Simulation summary

## Y5P4Sb (No. 166), (11-20) face, film 8.0 angstroms in thickness
DFT (PBEsol) results
surface formation energy: 1.46 J m⁻²

## Zr6CdMg (No. 65)
LDA (VWN) results
average DOS within approximately ±0.4 eV of the Fermi level: 1.021 states/eV per atom

## Rh5TiAs (No. 123), point defect Rh_Ti^×, supercell size: 28 atoms
hybrid DFT (HSE06) results
average DOS within approximately ±0.4 eV of the Fermi level: 0.598 states/eV per atom

## W3Ti2C2N3 (No. 156), point defect S_C (next to 6 W), 1/8 substitution
MACE-MPA-0 (machine-learned potential) results
ΔE_sub: 1.01 eV

## rutile-type silica, point defect As_Si, 1/8 substitution
DFT (r2SCAN) results
length of lattice vector a: 4.241 Å
lattice parameter c: 2.719 Å
⟨d⟩ from the doped site to its 6 NNs: 1.923 Å
lattice volume change on a per-atom basis: 4.618 %

## Ru2NpSi2 (No. 139)
PBEsol+SOC results
average DOS within approximately ±0.2 eV of the Fermi level: 1.537 states/eV per atom
largest local spin magnetic moment μ_spin: 2.898 μB
largest orbital moment magnitude on any atom: 3.363 μB
observed: ordered moment = 1.5 μB (for Np)

## Cd5Mg2Te7 (No. 160)
DFT (r2SCAN) results
length of lattice vector a: 4.621 Å
lattice parameter c: 79.08 Å

## Mg2NaCsSb2 (No. 99), point defect Sn_Sb (site 2 of 2), 1/8 substitution
PET-OMat-S (machine-learned potential) results
ΔE_sub: 1.39 eV